[PBEsol+DMFT at 600 K, paramagnetic] Cs2FeO3 [Cmcm], double counting: following, kelvin: 600: gap of the paramagnet by DMFT = 0.0 eV, paramagnet's largest lasting local moment along one axis by DMFT = 3.7 μB, largest instantaneous local moment along one axis by DMFT = 3.85 μB
[r2SCAN+rVV10] BaH2 [P4/nmm]: net moment = 0.00 μB per atom
[r2SCAN] Fe2Rh3 [I4/mmm]: volume = 13.7 Å³ per atom
[r2SCAN+rVV10] Sr(OH)F·H2O [Pmc21]: density = 3.43 g/cm³, energy above competing phases = 21 meV/atom, cohesive energy = 4.30 eV/atom
[r2SCAN] K2NiSb2 [Cmcm]: volume = 31.3 Å³ per atom
[r2SCAN] Ba2SrSi3O9 [C2/c]: net moment = 0.00 μB per atom
[r2SCAN] K2MnP [P4/nmm]: computed band gap = 0.00 eV
[r2SCAN+U] Ba2Co2O5 [C2/c]: energy of formation = -2.04 eV per atom
[r2SCAN+rVV10] NaLiBe2N2 [P21]: net moment = 0.00 μB per atom
[r2SCAN] Tl3Fe5O9 [C2]: gain of a non-collinear order over the lowest collinear one = 0.0 meV per magnetic atom, gain of a non-collinear order with the crystal held = 0.0 meV per magnetic atom, gain of a non-coplanar order over the lowest flat or collinear one = 0.0 meV per magnetic atom, gain of the lowest order found, collinear or not, over the try's own = 0.0 meV per magnetic atom, net moment per magnetic atom with spins free to turn = 0.00 μB, magnetisation with spins free to turn = 0.00 T
[HSE06] BaPb(CO3)2 [Pm]: computed least direct gap = 5.34 eV
[r2SCAN] Tl2CdF4 [C2/m]: density = 7.34 g/cm³, cohesive energy = 3.37 eV/atom
[r2SCAN] NaMnO2 [P21/c]: computed least direct gap = 1.12 eV
[r2SCAN] LaRu3Si2 [P6/mmm]: volume = 16.7 Å³ per atom [experiment: LaRu3Si2 (P63/m): volume 16.55 Å³/atom (diffraction)]
[r2SCAN+rVV10] K2US4 [I4/mmm]: energy of formation = -1.45 eV per atom
[r2SCAN] NbRe [Fd-3m]: net moment = 0.00 μB per atom